Calculated properties

- CCl3F3Si in C2/m, no. 12, at 2 GPa: r2SCAN+D4 volume 18 Å³ per atom [measured: CCl3F3Si (C2/m) at ambient pressure: volume = 21.24 Å³/atom (diffraction)]
- ordered Lu4FeIn0.5Ga2.5 in I4/mmm, no. 139: PBEsol bulk elastic modulus 84 GPa
- ZrNiAs in Cmcm: PBEsol+DMFT largest paramagnetic-state d-shell local moment at long times 0.072 Bohr magnetons, largest instantaneous d-shell magnetic moment 1.043 Bohr magnetons, quasiparticle mass enhancement 1.112
- Ti2HfVN4 in R3m, no. 160: PET-OMat-S (machine-learned potential) E_f -1.6 eV per atom
- TaV3Cu2 in P-1, no. 2: OFR2 density of states N(E) averaged over approximately E_F ± 0.4 eV 0.897 states/eV per atom
- Zr2S in P63/mmc, no. 194, at 2.5 GPa: HSE06 density of states N(E) averaged over approximately E_F ± 0.2 eV 0.300 states/eV per atom
- MnAl4 in I4/m, no. 87: PET-OMat-S (machine-learned potential) E_f -0.2 eV per atom [measured: MnAl4 (P63/mmc): formation enthalpy = -108.4 kJ/mol]
- PdNi2CuIn2 in Cmmm, no. 65: MS0 (remark: doubtful: it includes the strain energy of another functional's geometry) E_f 0.0 eV per atom